First-principles data

HISS run on Ca2V2O7 (C2/m), (110) surface, 5.6 Å film finished: computed Eg = 5.7 eV; vs measured: bulk Ca2V2O7 (P-1): band gap 2.67 eV (powder, UV-visible absorption edge)
HSE06 hybrid DFT run on BaZnIn3(100) surface (I4mm, no. 107), 9.4 Å thick finished: computed Eg = 0.0 eV
MS-B86bl run on Ti2MoAl2 (P-1, no. 2) finished: computed Eg = 0.0 eV
HSE06 hybrid DFT run on Pd4Au3(010) surface (Immm, no. 71), 7.9 Å thick finished: computed Eg = 0.0 eV
DFT (PBEsol) run on Sr2Pd4P3 (I-4m2), (100) surface, 8.4 Å film finished: computed Eg = 0.0 eV
SOGGA run on Ir3Zn2(10-11) surface (R-3m, no. 166), 9.4 Å thick finished: computed Eg = 0.0 eV
SCAN+rVV10 run on TaW3, (010) film, roughly 9 Å in thickness, corresponding to a {110} face of the cubic parent finished: computed Eg = 0.0 eV
r²SCAN+SOC run on TiPd2In(10-10) surface (P6_3/mmc, no. 194), 7.6 Å thick finished: computed Eg = 0.0 eV
HSE06 hybrid DFT run on LaAuGaAl2(100) surface (Imm2, no. 44), 8.6 Å thick finished: computed Eg = 0.0 eV
HSE06 hybrid DFT run on SrCuInSe3 (P2_1/m, no. 11) finished: computed Eg = 1.1 eV
GW (G0W0@r²SCAN) run on BeZnTeS (Cm, no. 8) finished: computed Eg = 2.7 eV
HSE06 hybrid DFT run on TiRhPtZn(100) surface (I-4m2, no. 119), 8.0 Å thick finished: computed Eg = 0.0 eV
HSE06 hybrid DFT run on Cs2RuCl6(110) surface (Fm-3m, no. 225), 3.6 Å thick finished: computed Eg = 1.9 eV
r2SCAN meta-GGA run on CaSe2O5 (C2/c), (001) surface, 10.7 Å film finished: computed Eg = 3.8 eV
HSEsol run on Sc5Ag4In(110) surface (P4/mmm, no. 123), 4.8 Å thick finished: computed Eg = 0.0 eV
r2SCAN meta-GGA run on HfZr4N (P-1, no. 2) finished: computed Eg = 0.0 eV
HSE06 hybrid DFT run on Ti4Mo(010) surface (P2_1/m, no. 11), 8.7 Å thick finished: computed Eg = 0.0 eV
HSE06 hybrid DFT run on Sr2AsI(11-20) surface (R-3m, no. 166), 9.1 Å thick finished: computed Eg = 1.7 eV
TASK run on Mg3AgCu2 (P4/mmm), (110) surface, 4.4 Å film finished: computed Eg = 0.0 eV
WC run on Li2ZnSi (F-43m) finished: computed Eg = 0.2 eV
r2SCAN meta-GGA run on L12 Pt3In(111) surface, 6.9 Å thick finished: computed Eg = 0.0 eV; vs measured: bulk Pt3In (Cu3Au type, Pm-3m): band gap 0 eV (a metal, no gap)
HSE06 hybrid DFT run on VPd2Cu, (110) film, thickness ≈ 8 Å, Li substituted for the outermost Cu finished: computed Eg = 0.0 eV
HSE06 hybrid DFT run on CoPt2Ni3 (Cm, no. 8) finished: computed Eg = 0.0 eV
r2SCAN meta-GGA run on Mg5NiZn4 (P4/mmm) finished: computed Eg = 0.0 eV